Simulation summary

With PBE, we obtain for CdHgPb3Se5 (Imm2) an energy of formation of -0.37 eV/atom.

With revPBE, we obtain for a 2D sheet of ZrVP2Cl2 (remark: doubtful: it includes the strain energy of another functional's geometry) an energy of formation of -0.74 eV/atom.

Calculations on ordered HfS1.5Se0.5 (P3m1) with r2SCAN+rVV10 yield a calculated band gap of 0.98 eV.

Calculations on Pb3Zr2TiO9 (Pm) (+2% equibiaxial strain in (001), other strain components zero) with PBEsol yield an energy relative to the unstrained cell of 8.324 meV/atom and a mean in-plane stress, positive in tension of 4.660 GPa.

Calculations on C11b Cr2Al (I4/mmm) (+2% uniaxial strain along [110]) with CHGNet 0.3.0 (machine-learned potential) yield an energy relative to the unstrained cell of 1.979 meV/atom and a uniaxial stress, positive in tension of 2.587 GPa.

With PBEsol, we obtain for Sr2BiTaO6 (P21/c) a volume of 14.7 Å³/atom.

Calculations on ordered Cs0.5Na0.5F (P4/mmm) with PBEsol yield a density of 3.723 g/cm³, a mean distance to the nearest neighbour of 2.769 Å, a lattice constant a of 3.952 Å, a lattice constant c of 5.539 Å and a mean distance from the Na site to its 6 nearest neighbours of 2.786 Å.

With PET-MAD-S 1.6 (machine-learned potential), we obtain for ordered Si0.5Sn0.5 (R3m) a volume of 27.4 Å³/atom.

With GW (G₀W₀@LDA), we obtain for cubic zirconium oxide (Fm-3m) a calculated band gap of 5.02 eV. In experiments on ZrO2 (Fm-3m), the band gap is 5.8 eV (cubic fluorite, indirect).

With PBE, we obtain for BaMnSb2 (I4/mmm) (uniaxial strain ε = +1.5% along [110]) a mean transverse strain of -0.363 %.

Calculations on cementite (iron carbide) (Pnma) with PBE yield a volume of 9.6 Å³/atom. As measured, it has a volume of 9.70 Å³/atom (300 K, diffraction).

With PBE+D3(BJ), we obtain for ZrPt3Se8 (P2/m) ((001) in-plane biaxial strain of +1.6%) a lattice constant a of 6.473 Å, a lattice constant b of 3.812 Å, a lattice constant c of 10.49 Å, a density of 8.397 g/cm³, a mean distance to the nearest neighbour of 2.559 Å and a shortest distance from Zr to its first shell of neighbours of 2.696 Å.

Calculations on InGaSTe (Pmn21) (uniaxial strain ε = +3% along [100]) with PBEsol yield a lattice constant a of 4.199 Å, a lattice constant b of 10.65 Å, a lattice constant c of 4.509 Å, a density of 5.670 g/cm³, a mean distance to the nearest neighbour of 2.587 Å and a shortest distance from Te to its first shell of neighbours of 2.662 Å.

With PBE+U, we obtain for Gd2PtCd2In6 (P4/mmm) a volume of 24.3 Å³/atom.

With r2SCAN, we obtain for HfWO5 (Pm) (under an applied pressure of 5 GPa) a calculated smallest direct gap of 1.981 eV.

With PBEsol, we obtain for InGa4AlAs6 (P3m1) (uniaxial strain ε = -1% along [0001]) (remark: doubtful: the gap is so narrow that the bands may be inverted) a mean electron mass of 0.03 m_e.